Crystal  Space group  Case  Theory  Calculated band gap E_g [eV]  experimental value
cubic LAO  Pm-3m  -  PBE0@PBE  5.86  LaAlO3 (perovskite): band gap = 5.6 eV (d-state bandgap)
HZO (HfZrO4)  Pc  -  hybrid DFT (HSE06)  5.66  -
WTiS2Se2  P3m1  -  optB88-vdW  0.00  -
YIn5N6  C2/m  on the lattice of YSc5N6  DFT-LDA  0.66  -
Nb5VN3  Cm  (001) biaxial strain, ε = -0.75%  r2SCAN+rVV10  0.00  -
CoCu2Al  P2/m  -  WC  0.00  -
ScInN2  R-3m  -  GW (G0W0@PBE)  2.64  -
LaYSc2O6  Cm  uniaxial [100] strain of +0.75%  hybrid DFT (HSE06)  4.81  -
SnSi7  P-43m  (001) biaxial strain, ε = +0.5%  GW (G0W0@PBEsol)  0.57  -
WMoN2  Pmm2  uniaxial [100] strain of +1.5%  DFT-LDA  0.00  -
BaLaNi2S6  Fm-3m  -  DFT (r2SCAN)  0.00  -
laitakarite (Bi4Se3)  R-3m  under biaxial strain of +3% in the (11-20) plane, other dimensions fixed  PBEsol+D3  0.00  -
WMo3O12  Pm  -  rev-vdW-DF2  1.34  -
In2AlN3  Cmc2_1  uniaxial [010] strain of -2%  RPBE  0.86  -
tetragonal BTO  P4mm  uniaxially strained by +2.4% along [110], zero transverse strain  DFT (r2SCAN)  2.17  BaTiO3 (P4mm): band gap = 3.2 eV (undoped)
K3RbSeS4  R3m  -  HSE06+D3(BJ)  1.78  -
Nb3Mo2CN4  Amm2  -  DFT (r2SCAN)  0.00  -
GeBiSbTe4  C2/m  (010) biaxial strain, ε = +1%  DFT (r2SCAN)  0.00  unstrained GeBiSbTe4 (trigonal, R-3m): band gap = 0.2 eV
zinc silicate (Zn2SiO4)  I-42d  (001) biaxial strain, ε = -0.75%  mBJ  4.88  unstrained Zn2SiO4 (willemite, R-3): band gap = 5.4 eV
GeSiO4  P21  +1.5% biaxial strain in the (001) plane  HSE06@PBE  5.86  -
FeMn  Pm-3m  -  DFT (PBEsol)  0.00  -
Ca2NbSnO6  Pmm2  -  DFT (PBEsol)  0.00  -
BaMgTe4  P2_1/c  -  PBE0@PBE  2.27  -
Ru2Ir3Si10  I4/mmm  cell parameters taken from Ru2Co3Si10  DFT-LDA  0.00  -
Bi3SbSeTe5  Cm  -  PBE0@PBE  0.88  -
scandium mononitride (ScN)  P6_3mc  cell parameters taken from InN  r2SCAN+rVV10  3.19  unstrained ScN (rock salt, Fm-3m): band gap = 1.2 eV (ARPES)
Pb5S2Se2Te  I4mm  I4mm chemical order, 60% hetero-pairs  PBE0  1.31  -
HfZr2TiO8  P-4m2  -  DFT (PBEsol)  2.26  -
TiSnS3Te  P3m1  (0001) biaxial strain, ε = +0.5%  DFT-LDA  0.00  -
Ge2Ga2Te5  P-3m1  (0001) biaxial strain, ε = +1.6%  DFT (PBEsol)  0.00  -
cubic hafnia  -  -  PBE0@PBE  6.36  HfO2 (phase not stated): band gap = 5.68 eV (approximate value)
Ga5AlAs6  Cm  under biaxial strain of +1% in the (001) plane, other dimensions fixed  DFT (PBE)  0.19  -